Calculated properties

We ran r2SCAN-L on Nb4WAl [C2/m] and found that its DOS near EF (about ±0.4 eV) is 0.955 states/eV per atom.
When Cs substituting for Tl in TlSnBr3 [R3c] (1 in 6) is calculated with PBEsol, the length of lattice vector a is 7.973 angstrom, the lattice constant c is 19.85 angstrom, the average distance from the dopant site to its 6 nearest neighbors is 3.690 angstrom and the atomic volume change ΔΩ/Ω0 is 0.733 %.
When a neutral antimony-on-sulfur antisite (SbS) in Ba4SbS2 [P2_1/m] (28-atom cell) is calculated with PBEsol, the DOS near EF (about ±0.4 eV) is 0.520 states/eV per atom.
We ran HSE06+D3 on an atomically thin sheet of CaO4Cl2 [Ccce] (2 layers) and found that its calculated Eg (direct) is 4.768 eV.
We ran r2SCAN+SOC on a (100)-oriented BaRh2Zn2 surface [I4/mmm] (6.7 Å film) and found that its DOS near EF (about ±0.2 eV) is 0.642 states/eV per atom.
We ran EV93 on In6ReO12 [R-3] and found that its highest spin magnetic moment among all atomic sites is 0.769 μB.
When a sheet of PbAt2 [P63mc] (1 layer) is calculated with LDA, the directionally averaged hole effective mass (harmonic mean) is 0.968 mₑ.
When silicon-site phosphorus (PSi) (site 1 of 3) in silicon dioxide (SiO2) [C2/m] (1 in 12) is calculated with AM05, the net spin magnetic moment per cell is 1 μB and the highest spin magnetic moment among all atomic sites is 0.428 μB.
When a neutral vacant selenium site (VSe) (site 3 of 6) in BiSbSe3 [Pmn2_1] (40-atom cell) is calculated with r2SCAN+D3(BJ), the mean radial shift ⟨Δr⟩ of the defect's first neighbours (negative if inward) is -0.205 angstrom and the max. displacement of host atoms is 0.653 angstrom.
We ran PBEsol on Al substituting for In in CaLa2InO [P2/m] (1 in 6) and found that its length of lattice vector a is 4.829 angstrom, its cell length b is 5.010 angstrom, its lattice constant c is 5.010 angstrom, its average distance from the dopant site to its 12 nearest neighbors is 3.482 angstrom and its atomic volume change ΔΩ/Ω0 is -0.474 %.
When a (100)-oriented InMnF3 surface [C2/m] (10.8 Å film) is calculated with HSE06 (remark: not the ground state), the mean nearest-neighbour distance is 2.087 angstrom, the film thickness measured between the outermost atomic centers is 9.378 angstrom and the min. internuclear distance is 1.986 angstrom.
As measured, PtS2 (P-3m1) has a = 3.543, c = 5.039 Å (Cd(OH)2 type, 293 K, X-ray powder diffraction) and a density of 7.66 g/cm³ (298 K). When 1T-PtS2 [P-3m1] is calculated with r2SCAN+D3(BJ), the length of lattice vector a is 3.552 angstrom, the lattice constant c is 5.088 angstrom, the calculated density is 7.743 g/cm3, the mean nearest-neighbour distance is 2.387 angstrom and the mean interatomic distance between platinum and its 6 nearest neighbouring atoms is 2.387 angstrom.
When P substituting for As (next to 4 Y and 2 Zr) in Y3ZrAs4 [Cmmm] (1 in 16) is calculated with HSE06, the ΔE_sub is -0.15 eV.
We ran PBEsol on Ag3Zn4Al4 [P-1] and found that its formation energy per atom is -0.02 eV atom⁻¹.
We ran r2SCAN+D3(BJ)-ATM on CaMgGa2 [P4/mmm] and found that its DOS near EF (about ±0.4 eV) is 0.291 states/eV per atom.
We ran PBEsol on a (110)-oriented Mg4Pt5Al surface [P4/mmm] (8.3 Å film) and found that its work function is 4.29 eV.
When manganese-site nickel (NiMn) in full-Heusler MnCo2Al (1 in 8) is calculated with PBEsol, the DOS near EF (about ±0.4 eV) is 0.688 states/eV per atom, the spin polarization near the Fermi level is 50.19 %, the net spin magnetic moment per cell is 31.02 μB and the highest spin magnetic moment among all atomic sites is 2.635 μB.
When a (101)-oriented AgCuGa4 surface [P4/mmm] (10.2 Å film) is calculated with EV93, the work function is 3.73 eV.
We ran HSE06 on In4AlP2As3 [Imm2] and found that its calculated largest eigenvalue gap in the neighborhood of the Fermi level is 1.086 eV and its calculated E_LUMO − E_HOMO is 1.086 eV.
In experiments on CsUAgSe3 (Cmcm), the volume is 29.85 Å³/atom (153 K, diffraction). We ran MACE-MPA-0 (machine-learned potential) on CsUAgSe3 [Cmcm] and found that its V/N is 31.7 Å^3/atom.
We ran r2SCAN on a neutral vacant oxygen site (VO) (site 8 of 10) in Li6CuB4O10 [P1] (42-atom cell) and found that its mean radial shift ⟨Δr⟩ of the defect's first neighbours (negative if inward) is -0.268 angstrom and its max. displacement of host atoms is 0.442 angstrom.
When AgCu5 [Amm2] is calculated with HSE06 (remark: doubtful: it includes the strain energy of another functional's geometry), the formation energy per atom is 0.07 eV atom⁻¹.
We ran r2SCAN on a (110)-oriented Mg2RhAu surface [P4/mmm] (9.1 Å film) and found that its specific surface energy is 1.29 J m⁻².
When a (100)-oriented SrLaAgSe3 surface [P2_1/m] (15.3 Å film) is calculated with r2SCAN, the specific surface energy is 0.73 J m⁻².